Calculated properties

An isolated sheet of ordered Sn<sub>0.5</sub>Ge<sub>0.5</sub>Se<sub>2</sub> (P2/m, monoclinic) (4-layer slab) was studied in r²SCAN+D3(BJ), where its conduction band minimum below the vacuum level equals 5.7 eV. Within r2SCAN meta-GGA, Ti substituting for Cr in Cr (Im-3m) (6.25% Ti) is found to have a DOS near E<sub>F</sub> (about ±0.4 eV) of 0.589 states/eV per atom. Within HSEsol, an In<sub>2</sub>GaAs<sub>3</sub>(11-20) slab (P3m1, trigonal) (6.3 Å thick film) is found to have a theoretical band gap of 0.9 eV. a rhombohedral perovskite lanthanum gallate(11-20) slab (5.6 Å thick film) was studied in DFT (PBE), where its conduction band minimum below the vacuum level equals 2.9 eV. HfSn2S2Se4 (Cm) was studied in AM05 (remark: doubtful: the gap is so narrow that the bands may be inverted), where its m<sub>e</sub>* equals 1.11 m_e. Substitutional Mo on the Ti site (MoTi) in ordered Hf<sub>0.5</sub>Ti<sub>0.5</sub>C (Pmmn, orthorhombic) (site fraction 1/8) was studied in DFT (PBEsol) (remark: doubtful: it includes the strain energy of another functional's geometry), where its substitution energy equals 1.3 eV. Within DFT (PBEsol), BaCa<sub>2</sub>Sb<sub>2</sub> (P-3m1, trigonal) (remark: doubtful: it includes the strain energy of another functional's geometry) is found to have a formation energy from the elements of -1.1 eV per atom. Within RPBE, K<sub>3</sub>Ag (Pm-3m, cubic) is found to have a DOS near E<sub>F</sub> (about ±0.4 eV) of 0.504 states/eV per atom. Within DFT (PBEsol), Y3Sc2InN6 (Cm) is found to have a V/N of 13 Å3/atom. Within DFT (PBEsol), ordered Cd<sub>0.5</sub>Zn<sub>0.5</sub>Ga<sub>2</sub>O<sub>4</sub> (F-43m, cubic) is found to have a theoretical largest E<sub>g</sub> near the Fermi energy of 1.976 eV and a theoretical electronic gap between occupied and empty levels of 1.976 eV. Within DFT (PBEsol), WC-type CrC (P-6m2) is found to have a V/N of 8 Å3/atom. Co<sub>4</sub>NiSi<sub>10</sub> (C2/m, monoclinic) was studied in DFT-LDA, where its DOS near E<sub>F</sub> (about ±0.4 eV) equals 0.264 states/eV per atom. a NiCuAl(11-20) slab (P3m1, trigonal) (4.0 Å thick film) was studied in MACE-MPA-0 (machine-learned potential), where its specific surface energy equals 1.5 J/m2. The (110) surface of InAl2N3 (Cmc21) (9.8 Å film) was studied in PBE0@PBE, where its ionisation energy equals 6.6 eV. A neutral Ga-on-Sb antisite (site 1 of 2) in Ga4PAsSb2 (P1) (32-atom cell, from the pure elements) was studied in MACE-MPA-0 (machine-learned potential), where its defect formation enthalpy ΔH<sub>f</sub> equals 0.6 eV. The (010) surface of InGaS3 (Cm) (5.7 Å film) was studied in HSE06@PBE, where its theoretical min. direct gap equals 2.330 eV. Measurements on bulk InGaS3 (P61) find a band gap of 2.73 eV (imaging spectroscopic ellipsometry).